[PET-OMAD-S (machine-learned potential)] tetragonal barium molybdate: elastic stiffness coefficient c44 = 26.56 GPa, Poisson's ratio (Voigt–Reuss–Hill average) = 0.322, longitudinal acoustic velocity (polycrystalline average) = 4.290 km s⁻¹, S-wave velocity of the polycrystalline material = 2.196 km s⁻¹, θ_D from elastic constants = 288.0 K; vs measured: Debye temperature 295 K (calorimetric, relaxation calorimetry at very low temperatures)